Calculated properties

[EAM (force field)] FeCoNi3Pt3 (space group C2/m): volume = 12.1 Å³/atom
[DFT-PBEsol] CaTi2Ga4 (space group I4/mmm): volume = 17.3 Å³/atom
[DFT (r2SCAN)] V4MnAl (space group P4/mmm): volume = 13.0 Å³/atom
[PET-OMAD-S (machine-learned potential)] TaPd6Cu5 (space group Cmmm): volume = 13.5 Å³/atom
[HSE12s] LuScPd2 (space group Immm): volume = 19.3 Å³/atom
[DFT-PBEsol] LaAlWO6 (space group P312): volume = 12.7 Å³/atom
[DFT-PBEsol] WCo3 (space group Pmmn): volume = 11.2 Å³/atom; vs experiment: WCo3 (P63/mmc): volume = 11.69 Å³/atom (diffraction)
[r²SCAN+D4] ZnInNO (space group Pmc21): volume = 13.5 Å³/atom